{"formula": "NdPt2", "sg": "Fd-3m", "xc": "DFT-PBEsol", "cell volume per atom [A^3/atom]": 19.0, "experimental value": "volume = 18.98 Å³/atom (diffraction)"}
{"formula": "H3PO4", "sg": "P21/c", "xc": "BEEF-vdW", "cell volume per atom [A^3/atom]": 11.0, "experimental value": "volume = 9.51 Å³/atom (295 K, diffraction)"}
{"formula": "cubic BaSnO3", "sg": "Pm-3m", "xc": "PBE+D3", "cell volume per atom [A^3/atom]": 14.3, "experimental value": "volume = 13.87 Å³/atom (diffraction)"}
{"formula": "Sc5Pb3", "sg": "P63/mcm", "xc": "BEEF-vdW", "cell volume per atom [A^3/atom]": 24.8, "experimental value": "volume = 23.90 Å³/atom (diffraction)"}
{"formula": "MoBr3", "sg": "Pmmn", "xc": "DFT-PBE", "cell volume per atom [A^3/atom]": 37.3, "experimental value": "volume = 28.53 Å³/atom (diffraction)"}
{"formula": "CaI2", "sg": "P-3m1", "xc": "PBE0", "cell volume per atom [A^3/atom]": 45.8}
{"formula": "cubic Na2S", "xc": "DFT-r2SCAN", "cell volume per atom [A^3/atom]": 23.0, "experimental value": "volume = 23.39 Å³/atom (diffraction)"}
{"formula": "Sn4As3", "sg": "R-3m", "xc": "r2SCANh", "cell volume per atom [A^3/atom]": 25.6, "experimental value": "volume = 24.76 Å³/atom (diffraction)"}
{"formula": "hexagonal Na3Sb", "xc": "B3LYP", "cell volume per atom [A^3/atom]": 29.8, "experimental value": "volume = 29.48 Å³/atom (diffraction)"}
{"formula": "ThOSe", "sg": "P4/nmm", "xc": "r2SCAN+rVV10", "cell volume per atom [A^3/atom]": 19.0, "experimental value": "volume = 18.88 Å³/atom (100 K, diffraction)"}
{"formula": "gamma-Ni", "xc": "RPBE", "cell volume per atom [A^3/atom]": 11.2, "experimental value": "volume = 10.94 Å³/atom (diffraction)"}
{"formula": "InF3", "sg": "R-3c", "xc": "optB86b-vdW", "cell volume per atom [A^3/atom]": 14.4, "experimental value": "volume = 15.19 Å³/atom (diffraction)"}
{"formula": "zinc-blende CdSe", "xc": "BEEF-vdW", "cell volume per atom [A^3/atom]": 30.5, "experimental value": "CdSe (P63mc): volume = 28.05 Å³/atom (diffraction)"}
{"formula": "α-KHF2", "xc": "BEEF-vdW", "cell volume per atom [A^3/atom]": 14.9, "experimental value": "volume = 13.68 Å³/atom (diffraction)"}
{"formula": "YAlO3 perovskite", "xc": "DFT-PBEsol", "cell volume per atom [A^3/atom]": 10.1, "experimental value": "YAlO3 (P63/mmc): volume = 12.34 Å³/atom (diffraction)"}
{"formula": "ScF3", "sg": "Pm-3m", "xc": "optB86b-vdW", "cell volume per atom [A^3/atom]": 16.5, "experimental value": "volume = 16.15 Å³/atom (300 K, diffraction)"}
{"formula": "OsO4", "sg": "C2/c", "xc": "DFT-r2SCAN", "cell volume per atom [A^3/atom]": 16.2, "experimental value": "OsO4 (C2): volume = 16.43 Å³/atom (diffraction)"}
{"formula": "MoPt2-type VPt2", "xc": "AM05", "cell volume per atom [A^3/atom]": 14.1, "experimental value": "volume = 14.39 Å³/atom (diffraction)"}
{"formula": "A15 Nb3Ir", "xc": "PBE0", "cell volume per atom [A^3/atom]": 16.9, "experimental value": "volume = 16.92 Å³/atom (diffraction)"}
{"formula": "orthorhombic ZnAs", "xc": "r2SCAN0", "cell volume per atom [A^3/atom]": 19.3, "experimental value": "volume = 19.49 Å³/atom (300 K, diffraction)"}
{"formula": "LaOs2", "sg": "P63/mmc", "xc": "DFT-PBEsol", "cell volume per atom [A^3/atom]": 18.7, "experimental value": "LaOs2 (Fd-3m): volume = 19.29 Å³/atom (diffraction)"}
{"formula": "D022 VNi3", "sg": "I4/mmm", "xc": "RPBE", "cell volume per atom [A^3/atom]": 11.5, "experimental value": "volume = 11.31 Å³/atom (diffraction)"}
{"formula": "SbTeI", "sg": "C2/m", "xc": "r2SCAN+D3", "cell volume per atom [A^3/atom]": 35.8, "experimental value": "volume = 34.63 Å³/atom (diffraction)"}
{"formula": "CaMgSi2O6 diopside", "xc": "PBE0", "cell volume per atom [A^3/atom]": 11.1, "experimental value": "volume = 10.97 Å³/atom (diffraction)"}